Computed values

BiInSb$_{2}$Te$_{6}$ (C2), Imm2-type order, 42% pairs of dissimilar atoms by DFT-PBEsol → cell length a 7.483 Å, unit-cell parameter b 22.50 Å, lattice constant c 4.411 Å, crystallographic density D$_{x}$ 7.125 g/cm3, mean nearest-neighbour distance 3.086 Å
NiCo$_{6}$Ge (nickel cobalt germanide) (P$\bar{6}$m2), under biaxial strain of +0.75% in the (0001) plane by DFT-PBEsol → cell length a 4.996 Å, lattice constant c 3.992 Å, crystallographic density D$_{x}$ 9.330 g/cm3, mean nearest-neighbour distance 2.460 Å, smallest first-neighbour distance of cobalt 2.458 Å, largest Co–ligand distance in the first coordination shell 2.531 Å
Na2Zn2GeSn (P-6m2) by DFT-r2SCAN → cell length a 4.550 Å, lattice constant c 6.985 Å, crystallographic density D$_{x}$ 4.882 g/cm3, mean nearest-neighbour distance 2.787 Å
C2N2O6S2 (C2/c), at 1.5 GPa by r²SCAN+D3(BJ) → cell length a 6.594 Å, unit-cell parameter b 7.651 Å, lattice constant c 11.30 Å, crystallographic density D$_{x}$ 2.483 g/cm3, mean nearest-neighbour distance 1.350 Å, smallest first-neighbour distance of nitrogen 1.279 Å
Ba$_{3}$Sc$_{2}$HfO$_{9}$ (barium scandium hafnium oxide) (P$\bar{3}$m1), under biaxial strain of +1% in the (0001) plane by DFT-r2SCAN → cell length a 5.969 Å, lattice constant c 7.192 Å, crystallographic density D$_{x}$ 6.169 g/cm3, mean nearest-neighbour distance 2.255 Å, smallest first-neighbour distance of scandium 2.102 Å, largest Sc–ligand distance in the first coordination shell 2.122 Å
ordered NbSn$_{1.5}$Ge$_{0.5}$ (Fdd2), +2.4% [001] uniaxial strain by DFT-r2SCAN → cell length a 5.632 Å, unit-cell parameter b 18.23 Å, lattice constant c 10.08 Å, crystallographic density D$_{x}$ 7.890 g/cm3, mean nearest-neighbour distance 2.804 Å, smallest first-neighbour distance of germanium 2.725 Å
C$_{7}$H$_{7}$ClO$_{4}$ (P$\bar{1}$), under biaxial strain of +3% in the (010) plane by HSE06+D3 → cell length a 3.880 Å, unit-cell parameter b 7.923 Å, lattice constant c 13.38 Å, crystallographic density D$_{x}$ 1.564 g/cm3, mean nearest-neighbour distance 1.147 Å, smallest first-neighbour distance of chlorine 1.721 Å [observed: C7H7ClO4 (P-1): a = 3.729, b = 8.243, c = 13.056 Å (single crystal, 120 K, single-crystal diffraction, on the paper's own axes)]
Mn-Fe-Co-Ni compound MnFeCo$_{2}$Ni (Fmm2), under biaxial strain of +2.4% in the (001) plane by DFT-PBEsol → cell length a 2.860 Å, unit-cell parameter b 3.979 Å, lattice constant c 19.23 Å, crystallographic density D$_{x}$ 8.723 g/cm3, mean nearest-neighbour distance 2.391 Å, smallest first-neighbour distance of cobalt 2.386 Å
C6H18Cl4P2Si (P21/c), at 2 GPa by HSE06+D3 → cell length a 6.272 Å, unit-cell parameter b 7.884 Å, lattice constant c 12.68 Å, crystallographic density D$_{x}$ 1.744 g/cm3, mean nearest-neighbour distance 1.313 Å, smallest first-neighbour distance of hydrogen 1.086 Å
Na2CN2 (C2/m), +2% biaxial strain in the (001) plane by DFT-HSE06 → cell length a 5.113 Å, unit-cell parameter b 5.087 Å, lattice constant c 5.482 Å, crystallographic density D$_{x}$ 2.129 g/cm3, mean nearest-neighbour distance 1.697 Å, smallest first-neighbour distance of nitrogen 1.232 Å
bismuth disulfide (C2/m), at 1 GPa by DFT-HSE06 → cell length a 15.74 Å, unit-cell parameter b 4.012 Å, lattice constant c 11.45 Å, crystallographic density D$_{x}$ 6.309 g/cm3, mean nearest-neighbour distance 2.410 Å, smallest first-neighbour distance of sulfur 2.041 Å
ordered MoOI$_{0.5}$Cl$_{3.5}$ (P1) by r²SCAN+rVV10 → cell length a 6.288 Å, unit-cell parameter b 6.496 Å, lattice constant c 7.936 Å, crystallographic density D$_{x}$ 3.432 g/cm3, mean nearest-neighbour distance 2.130 Å, smallest first-neighbour distance of oxygen 1.701 Å